Computed values

When UCu$_2$P$_2$O$_{10}$ in No. 12 ((010)-plane biaxial strain: +2%) is calculated with GGA-PBEsol, the maximum spin magnetic moment on a single atom is 0.610 Bohr magnetons, the total energy per atom referenced to zero strain is 4.333 meV atom⁻¹ and the avg. in-plane stress (+ = tension) is 2.564 GPa. We ran GGA-PBEsol on NdBiTe in No. 129 and found that its maximum spin magnetic moment on a single atom is 3.039 Bohr magnetons. When alpha-NiMoO4 in C2/m (+2.4% biaxial strain in the (100) plane, other dimensions held) is calculated with v2-sregTM, the maximum spin magnetic moment on a single atom is 1.639 Bohr magnetons. In the lab, unstrained NiMoO4 (C2/m) shows an ordered moment of 1.45 μB (for Ni, 1.5 K, neutron powder diffraction). When Na$_3$Mn$_2$BiO$_6$ in No. 5 is calculated with r2SCAN meta-GGA, the maximum spin magnetic moment on a single atom is 3.665 Bohr magnetons. We ran HSE06 hybrid DFT on Y$_2$Ru$_2$O$_7$ pyrochlore ((001)-plane biaxial strain: -2%) (remark: doubtful: the run may have ended in a false, metastable or unconverged electronic or spin state) and found that its maximum spin magnetic moment on a single atom is 0.072 Bohr magnetons. When unstrained Y2Ru2O7 (Fd-3m) is measured, the ordered moment is 1.36 μB (for Ru, roughly, by neutron scattering). We ran HSE06 hybrid DFT on Mo$_2$InGaO$_8$ in No. 44 (under 7.5 GPa pressure) and found that its maximum spin magnetic moment on a single atom is 1.049 Bohr magnetons. When K$_2$CuC$_2$O$_6$ in No. 43 (under 3 GPa pressure) is calculated with HISS, the maximum spin magnetic moment on a single atom is 0.779 Bohr magnetons. We ran GGA-PBEsol on K2MnGeF6 in R-3 (+2% biaxial strain in the (0001) plane) and found that its maximum spin magnetic moment on a single atom is 4.509 Bohr magnetons, its total energy per atom referenced to zero strain is 3.157 meV atom⁻¹ and its avg. in-plane stress (+ = tension) is 1.895 GPa. We ran WC on TiCo in No. 221 (-2.4% uniaxial strain parallel to [111]) (remark: doubtful) and found that its maximum spin magnetic moment on a single atom is 0.751 Bohr magnetons. We ran r2SCAN meta-GGA on ZnMnAsO in P4/nmm (spins up-down-up-down) and found that its maximum spin magnetic moment on a single atom is 4.076 Bohr magnetons and its relative total energy (ferromagnetic start = 0) is 7.769 meV per Mn atom. We ran HSE06 hybrid DFT on BeFe$_2$Si in No. 225 and found that its maximum spin magnetic moment on a single atom is 0.779 Bohr magnetons. When MnBr$_3$ in No. 148 (↑↓↑↓ spin stacking of (10-10) planes) is calculated with vdW-DF-cx, the maximum spin magnetic moment on a single atom is 3.760 Bohr magnetons. When VGaF3 in Pm-3m (-1% biaxial strain in the (001) plane) is calculated with r2SCAN meta-GGA, the maximum spin magnetic moment on a single atom is 2.357 Bohr magnetons, the total energy per atom referenced to zero strain is 1.734 meV atom⁻¹ and the avg. in-plane stress (+ = tension) is -2.037 GPa. When PbMnC$_2$O$_6$ in No. 166 is calculated with HSE06 hybrid DFT, the maximum spin magnetic moment on a single atom is 4.601 Bohr magnetons. When zircon GdVO$_4$ ((100)-plane biaxial strain: +1.5%) is calculated with GGA-PBEsol, the maximum spin magnetic moment on a single atom is 6.786 Bohr magnetons, the total energy per atom referenced to zero strain is 5.322 meV atom⁻¹ and the avg. in-plane stress (+ = tension) is 4.383 GPa. When Ca$_2$OsBiO$_6$ in No. 148 is calculated with TASK, the maximum spin magnetic moment on a single atom is 2.316 Bohr magnetons.